DFT results

Within r2SCAN+U, orthorhombic MnErO3 is found to have a volume per atom of 11.1 Å^3/atom. In the lab, MnErO3 (P63cm) shows a volume of 12.32 Å³/atom (293 K, diffraction).